Simulation summary

GGA-PBE predicts that Mn3O4 (space group I41/amd) has a density of 4.80 g/cc, an energy relative to competing phases of -51 meV per atom and a cohesive energy per atom of 5.07 eV/atom. When it is measured, the density is 4.76 g/cm³ (hausmannite) and the cohesive energy is 4.7774 eV per atom (298 K).
r²SCAN gives Li1 Sc1 Tl1 (space group P63/mmc, hexagonal) a net spin moment of 0.03 μB per atom.
r2SCAN+U gives vanadium(V) oxide (V2O5) (space group Fdd2, orthorhombic) a net spin moment of 0.00 μB per atom.
r2SCAN+U gives NaCrO2 (space group R3m) a ΔE_f of -2.23 eV/atom. When NaCrO2 (R-3m) is measured, the formation enthalpy is -875.3 kJ/mol (298 K).
GGA-PBE predicts that Rh15 Sm2 (space group C2/m, monoclinic) has a ΔE_f of -0.18 eV/atom.
r²SCAN gives Bi1 Gd1 Pt1 (space group F-43m, cubic) (species: H2) an energy release (−ΔE) on reactive uptake of H2 of 0.00 eV per molecule and a first-step H2 uptake by mass of 0.00 %.
r²SCAN gives cubic perovskite rubidium tin iodide a calculated energy gap of 0.41 eV.
GGA-PBE gives RbCr2BrCl4 (space group P4/mmm) a largest atomic magnetic moment of 2.91 μB, a spontaneous magnetization of 0.00 T and a magnetic energy difference ΔE = E_other − E_FM (lowest-energy other order) of -333.2 meV per magnetic atom.
GGA-PBE gives Mn2 Ni1 Pd7 (space group Cmmm, orthorhombic) a volume of 14.7 A^3/atom.
r2SCAN+rVV10 predicts that Gd1 I6 Na3 (space group C2, monoclinic) has a ΔE_f of -1.51 eV/atom.
r²SCAN predicts that L12 TiRh3 has a volume of 13.9 A^3/atom. When TiRh3 (Pm-3m) is measured, the volume is 13.96 Å³/atom (diffraction).
r2SCAN+rVV10 gives Cs2Sn(OH)6 (space group R-3) a net spin moment of 0.00 μB per atom.
r2SCAN+U+rVV10 predicts that Br2 H1 W1 (space group Cmcm, orthorhombic) has a density of 6.08 g/cc and an energy relative to competing phases of 140 meV per atom.
GGA-PBE predicts that ScAu2In (space group Fm-3m) has a bulk modulus B of 103 GPa.
r2SCAN+rVV10 gives CsGaB2O5 (space group Fdd2) a net spin moment of 0.00 μB per atom.
r2SCAN+rVV10 gives Si1 Sr1 Zn1 (space group P63/mmc, hexagonal) a bulk modulus B of 57 GPa.
r²SCAN gives Co3 Ni2 Pt1 (space group C2/m, monoclinic) a density of 11.73 g/cc, a cohesive energy per atom of 4.89 eV/atom and a density of states at the Fermi energy of 0.94 per eV per atom.
r²SCAN gives Fe2 Sb2 Sr1 (space group I4/mmm, tetragonal) a density of 6.05 g/cc, an energy relative to competing phases of 140 meV per atom, a cohesive energy per atom of 3.58 eV/atom and a density of states at the Fermi energy of 0.08 per eV per atom.
r²SCAN predicts that Li5 N3 Zr1 (space group R3m, rhombohedral) has a density of 3.31 g/cc and an energy relative to competing phases of 126 meV per atom.
r²SCAN gives Gd2 O11 Th4 (space group Cm, monoclinic) a calculated minimum direct band gap of 4.00 eV.
HSE gives Ag1 Cu1 F5 (space group P-1, triclinic) a calculated energy gap of 2.06 eV.
r²SCAN gives CoNi2H2 (space group P-3m1) a net spin moment of 0.44 μB per atom.
r2SCAN+U gives dicalcium ferrite (Ca2Fe2O5) (space group Pmc21, orthorhombic) a largest altermagnetic band splitting of 0.08 eV, an average altermagnetic (AM) splitting of opposite-spin bands of 0.016 eV and an energy of the lowest non-altermagnetic order relative to the lowest altermagnetic order of 35.4 meV per magnetic atom.
r2SCAN+U gives Ag1 F6 Fe1 Pd1 (space group P312, trigonal) a density of 4.91 g/cc and an energy relative to competing phases of 37 meV per atom.
r2SCAN+rVV10 gives Na2CdS2 (space group Ibam) a ΔE_f of -1.06 eV/atom.
r2SCAN+rVV10 gives Br6 Ga1 Nb1 (space group R-3, rhombohedral) a ΔE_f of -0.86 eV/atom.
r²SCAN predicts that half-Heusler TaFeSb (space group F-43m) has a bulk modulus B of 190 GPa.
GGA-PBE predicts that RhPS (space group P213) has a ΔE_f of -0.74 eV/atom.
GGA-PBEsol gives La1 Mn1 Si2 (space group Cmcm, orthorhombic) a calculated energy gap of 0.00 eV.
r²SCAN gives Au2 Na1 O4 Pt1 (space group C2/m, monoclinic) a density of 9.95 g/cc, an energy relative to competing phases of 25 meV per atom and a density of states at the Fermi energy of 0.37 per eV per atom.
r²SCAN gives Na2Cu2ZnSe3 (space group P63mc) a volume of 20.4 A^3/atom.
r2SCAN+U predicts that F6 Fe1 Hf1 (space group P-1, triclinic) has a density of 4.75 g/cc and an energy relative to competing phases of 15 meV per atom.